formula, space group, system, theory, remark, result, experiment
CaCuP, #38, -, EV93, -, calculated Eg 0.0 eV, "CaCuP (hexagonal, planar Cu-P sheets, P63/mmc): optical gap 2.5 eV (film, optical transmission and reflection)"
TiVO4, #119, (001) in-plane biaxial strain of -1.5%, DFT (PBEsol), -, N(E) within ~0.2 eV of EF 0.526 states/eV per atom; near-EF spin polarization 90.76 %; maximum atom-resolved spin moment 0.927 Bohr magnetons; energy relative to the unstrained structure 4.460 meV per atom; average in-plane stress (σxx + σyy)/2 (tensile > 0) -4.055 GPa, -
Rb3KCu2As2, Pm, -, AM05, doubtful: it includes the strain energy of another functional's geometry, formation enthalpy -0.3 eV atom⁻¹, -
bismuth antimonate (BiSbO4), #36, -, DFT (PBEsol), -, formation enthalpy -1.4 eV atom⁻¹, -
Ta2VWN4, #156, -, PBEsol+DMFT, -, largest long-lived d-shell local moment in the paramagnetic state 0.096 Bohr magnetons; max. d-shell μ_inst 1.688 Bohr magnetons; QP mass enhancement 1.061, -
TaCrW2C3, R3m, at 9 GPa, DFT (PBEsol), -, N(E) within ~0.2 eV of EF 0.523 states/eV per atom, -
VCrPt6, #187, -, HSE06 hybrid DFT, -, mean atomic volume 15 Å3/atom, -
C3H3BrN2S3, #11, (001) in-plane biaxial strain of -0.5%, r2SCAN+D3(BJ), -, hole effective mass (harmonic mean over directions) 2.501 mₑ, -
CoCu2Al2, #44, -, r2SCAN meta-GGA, -, N(E) within ~0.2 eV of EF 0.409 states/eV per atom, -
Sr2Cu2HfSe5, #12, -, PET-OMat-S (machine-learned potential), -, formation enthalpy -1.2 eV atom⁻¹, -
MoAsO5, #15, P = 4 GPa, r2SCAN meta-GGA, -, total magnetic moment per atom 0.1 μ_B/atom, -
InGa4AlP6, #25, +2% uniaxial strain parallel to [001], HSE06 hybrid DFT, -, longest P–X distance (X = first-shell neighbor) 2.525 angstrom; average lateral strain -0.594 %, -